crystal & symmetry & system & experimental value & theory & calculated E$_{g}$ [eV] \\
\hline
CrC & Fm-3m & +1.6% biaxial strain in the (110) plane & - & HSE & 0.00 \\
Li$_{6}$InSn & #187 & - & - & r2SCAN+D3(BJ) & 0.00 \\
Ga3BP3Bi & Amm2 & - & - & HSE12s+SOC & 0.65 \\
NaLiSrBr4 & Cm & - & - & HSE & 5.41 \\
AlBN2 & R3m & at 20 GPa & - & HSE & 4.15 \\
TiV2Ga3 & Cmmm & - & - & HSE & 0.00 \\
wurtzite-derived Zn$_{2}$PN$_{3}$ & - & - & band gap 3.7 eV (powder, diffuse reflectance) & r2SCAN+D3(BJ) & 3.12 \\
TaAl & #129 & lattice fixed to that of WAl & unstrained TaAl (phase not stated): band gap 0 eV (metallic, no gap) & GGA-PBEsol & 0.00 \\
Hg$_{4}$ZnSSe$_{4}$ & #160 & lattice fixed to that of Cd$_{4}$ZnSSe$_{4}$ & - & HSE & 0.19 \\
Ca4TaNbN6 & C2 & - & - & rVV10 & 0.96 \\
Li$_{4}$BaP$_{2}$ & #166 & lattice fixed to that of Li$_{4}$BaAs$_{2}$ & - & RS-DDH & 1.46 \\
BeAg2I4 & I-42m & - & - & HSE & 3.59 \\
ScIn$_{2}$N$_{3}$ & #44 & - & - & HSE & 2.11 \\
ordered HgS$_{0.2}$Se$_{0.8}$ & #82 & lattice fixed to that of Cd$_{5}$SSe$_{4}$ & - & r2SCAN+D3(BJ)-ATM & 0.00 \\
Na3TiF7 & R3m & - & - & DFT-LDA & 4.09 \\
SrAu$_{4}$P$_{2}$ & #166 & - & - & r2SCAN+D3(BJ) & 0.00 \\